Task: estimate the LDA result for antifluorite Mg2Si (biaxial ε∥ = -2.25%, (001) plane).
Answer: elastic strain energy 10.04 meV atom⁻¹ and mean in-plane stress σ∥ (positive = tensile) -3.398 GPa

Task: estimate the r2SCAN result for AlCu intermetallic in P4/mmm, #123 (remark: doubtful).
Answer: average Fermi velocity 8.943 10⁵ m/s

Task: estimate the PBEsol result for VNb2CN2 in P-6m2, #187.
Answer: elastic tensor component C33 833.2 GPa, elastic tensor component C44 171.3 GPa, direction-averaged Drude plasma frequency 3.727 eV, ħω_p,ab 4.406 eV, directionally averaged resistivity–mean free path product 14.64 10⁻¹⁶ Ω m² and resistivity–mean free path product in the basal plane 10.66 10⁻¹⁶ Ω m²

Q: What does PBEsol give for SrGaSiH in P3m1 (-1% biaxial strain in the (0001) plane)?
A: The compression modulus is 59 GPa.

Q: What does PET-OMAD-S (machine-learned potential) give for the aluminum indium phosphide AlInP2 in P-4m2, #115?
A: The cell volume per atom is 23 Å3/atom.

Task: estimate the PET-OMAD-S (machine-learned potential) result for Be5Pt intermetallic in F-43m, #216.
Answer: cell volume per atom 9 Å3/atom

Task: estimate the revPBE result for SnSi3 in P3m1.
Answer: calculated energy gap 0.0 eV

Q: What does WC give for B1 BaTe?
A: The average electron effective mass is 0.36 m_e.

Q: What does PBEsol give for the mercury magnesium sulfide HgMgS2 in P3m1, #156?
A: The elastic tensor component C13 is 42.47 GPa, the elastic tensor component C33 is 88.16 GPa, the elastic tensor component C44 is 13.55 GPa, the Poisson's ratio νH in the Hill approximation is 0.375, the longitudinal sound velocity vl (polycrystalline) is 3.989 km/s and the S-wave velocity of the polycrystalline material is 1.784 km/s.

Task: estimate the PBEsol result for LaVBN in P4/nmm, #129.
Answer: compression modulus 154 GPa

Q: What does PET-MAD-S 1.6 (machine-learned potential) give for the silver copper silicide AgCuSi in P63/mmc, #194 (remark: without LO-TO splitting)?
A: The highest optical phonon frequency at Γ is 269 cm^-1.

Q: What does optB88-vdW give for Na2Li intermetallic in I4/mcm, #140?
A: The N(E) within ~0.2 eV of EF is 0.470 states/eV per atom.

Q: What does r2SCAN give for B2 RuAl in Pm-3m, #221?
A: The N(E) within ~0.2 eV of EF is 0.747 states/eV per atom, the average Fermi velocity is 5.860 10⁵ m/s, the Hill-averaged shear modulus GH is 118.7 GPa, the polycrystalline Young's modulus (Hill) is 302.1 GPa, the elastic tensor component C11 is 350.5 GPa and the elastic tensor component C12 is 157.4 GPa.
When it is measured, the shear modulus is 106 GPa (polycrystal, experimental column of Table 8) and the Young's modulus is 267 GPa.

Task: estimate the PBEsol result for w-BN in P63mc, #186 (under 16 GPa).
Answer: elastic tensor component C33 1176 GPa, elastic tensor component C44 349.7 GPa, Poisson's ratio νH in the Hill approximation 0.144, longitudinal sound velocity vl (polycrystalline) 16.56 km/s, S-wave velocity of the polycrystalline material 10.68 km/s and θD from elastic constants 1958 K
In the lab, BN (cubic, F-43m) at ambient pressure shows a Poisson's ratio of 0.15. In the lab, BN (wurtzite, P63mc) at ambient pressure shows a longitudinal speed of sound of 16000 m/s (orientational average, inelastic X-ray scattering), a transverse speed of sound of 11450 m/s (orientational average, inelastic X-ray scattering) and a Debye temperature of 1400 K (300 K).

Task: estimate the LDA result for HfTaC in P3m1.
Answer: E_form -0.6 eV atom⁻¹

Q: What does SCC-DFTB (tight binding) give for hexagonal diamond Si in P63/mmc, #194?
A: The cell volume per atom is 20 Å3/atom.
In the lab, Si (Fd-3m) shows a volume of 20.02 Å³/atom (diffraction).

Q: What does PBEsol give for Sb4C3 in R-3m, #166 (remark: without LO-TO splitting)?
A: The highest optical phonon frequency at Γ is 552 cm^-1.

Task: estimate the HSE06@PBE result for zinc-blende BP in F-43m, #216 (+1.5% axial strain in the [111] direction).
Answer: calculated direct band gap 4.054 eV
Experiment gives BP (F-43m) a smallest direct gap of 4.25 eV (film, photo- and electroreflectance).

Task: estimate the r2SCAN result for TiB2 in P6/mmm (on the lattice of VB2).
Answer: N(E) within ~0.2 eV of EF 0.092 states/eV per atom

Q: What does PBEsol give for the indium aluminum antimonide In2AlSb3 in I-4m2, #119?
A: The cell volume per atom is 33 Å3/atom.

Task: estimate the PBEsol result for TaMoCN in P3m1, #156.
Answer: electron-phonon resistivity at 300 K 24 micro-ohm cm

Task: estimate the PET-OMAD-S (machine-learned potential) result for InGaN2 in P3m1.
Answer: cell volume per atom 13 Å3/atom

Q: What does PBE give for the yttrium rhodium silicide YRh2Si2 in I4/mmm, #139?
A: The N(E) within ~0.2 eV of EF is 0.424 states/eV per atom.

Task: estimate the r2SCAN result for D022 TiAl3 (under 6 GPa).
Answer: cell volume per atom 15 Å3/atom